Compound; Space group; System; Functional; Remark; Average volume per atom [Å^3/atom]; experiment
Li2TlPO4; I-42m, tetragonal; -; DFT-r2SCAN; -; 12.5; -
Ti5Si (titanium silicide); Cmmm, orthorhombic; -; DFT-HSE06; -; 16.1; -
Nb4Pd; Fmmm; -; DFT-PBEsol; -; 16.8; -
Ti-Cu-Zn compound Ti3CuZn2; P4/mmm, tetragonal; -; MACE-MPA-0 (machine-learned potential); -; 15.3; -
Rh6AsP3; Fmm2; -; PET-MAD-S 1.6 (machine-learned potential); -; 14.3; -
BiAsSe3; R3m, rhombohedral; P = 2 GPa; rVV10; -; 25.8; -
Au-Cu-Sn compound AuCuSn; Imm2, orthorhombic; -; HISS+SOC; -; 18.9; -
Ta-W-Au compound TaWAu8; Cmmm, orthorhombic; -; r2SCAN+SOC; -; 17.1; -
Ga4N3As; P3m1, trigonal; +1.5% [1-100] uniaxial strain; DFT-r2SCAN; -; 13.9; -
SrRu2GeAs; I4mm; +3% biaxial strain in the (001) plane; PET-OMat-S (machine-learned potential); -; 20.4; -
AlPO4 (aluminum orthophosphate); Cmmm, orthorhombic; -; DFT-r2SCAN; -; 8.0; AlPO4 (P3121): volume = 12.89 Å³/atom (diffraction)
Sr3Al2O6 (tristrontium aluminate); I4/mmm, tetragonal; biaxially strained by +1.6% in the (001) plane; rigid-ion Morse (force field); -; 13.3; -
Cs2Na2HfTe4 (cesium sodium hafnium telluride); C222, orthorhombic; -; rev-vdW-DF2; -; 43.1; -
ZrTa3Al2C2 (zirconium tantalum aluminum carbide); P3m1, trigonal; -; DFT-r2SCAN; -; 14.9; -
W-Pt compound WPt8; I4/mmm, tetragonal; -; DFT-r2SCAN; -; 15.3; -
Ti-Nb-In compound Ti2NbIn; P4/mmm, tetragonal; -; DFT-PBEsol; -; 17.7; -
ordered Sn0.25Si0.25Ge0.5; Pmm2, orthorhombic; P = 3 GPa; HSEsol; -; 23.4; -
BaPtZnIn; Cm; -; DFT-r2SCAN; -; 26.7; -
B8 aluminium arsenide; -; -; DFT-r2SCAN; -; 18.1; AlAs (F-43m): volume = 22.67 Å³/atom (diffraction)
NaTlSSe; I212121; -; DFT-r2SCAN; -; 29.8; -
ordered GaP0.5Sb0.5; R3m, rhombohedral; biaxially strained by -2.4% in the (0001) plane; DFT (LDA); -; 23.1; -
CrSiTe3 (chromium silicon tritelluride); R-3, rhombohedral; -; r2SCAN+D3(BJ); -; 27.7; -
Cs2LaBiS4 (cesium lanthanum bismuth sulfide); P2/m, monoclinic; -; r2SCAN0; -; 31.5; -
Mn-Fe-Ga compound Mn2FeGa; F-43m, cubic; biaxially strained by -3% in the (001) plane; HSE12; doubtful; 15.6; -